With r2SCAN meta-GGA, we obtain for tetragonal magnesium iridium zinc boride Mg2Ir5ZnB2 [#127] a mean atomic volume of 12.9 A^3/atom.
In experiments on LaOs2 (Fd-3m), the volume is 19.29 Å³/atom (diffraction). With r²SCAN+rVV10, we obtain for C15 LaOs2 a mean atomic volume of 19.0 A^3/atom.
With r2SCAN meta-GGA, we obtain for hexagonal hafnium tantalum carbide HfTa2C2 [#186] a mean atomic volume of 13.3 A^3/atom.
Calculations on monoclinic lutetium iron oxide LuFe2O5 [#14] with r²SCAN+U yield a mean atomic volume of 10.9 A^3/atom.
With r2SCAN meta-GGA, we obtain for triclinic YIn7Ge7O24(CO4) [#1] a mean atomic volume of 12.7 A^3/atom.
Calculations on tetragonal TiWFe4BeSi [#109] with r2SCAN meta-GGA yield a mean atomic volume of 11.2 A^3/atom.
With r2SCAN meta-GGA, we obtain for monoclinic barium cadmium platinum oxide Ba15CdPt8O24 [#6] a mean atomic volume of 17.4 A^3/atom.
With r²SCAN+U, we obtain for MnAs2O4 [P42/mbc] a mean atomic volume of 15.2 A^3/atom.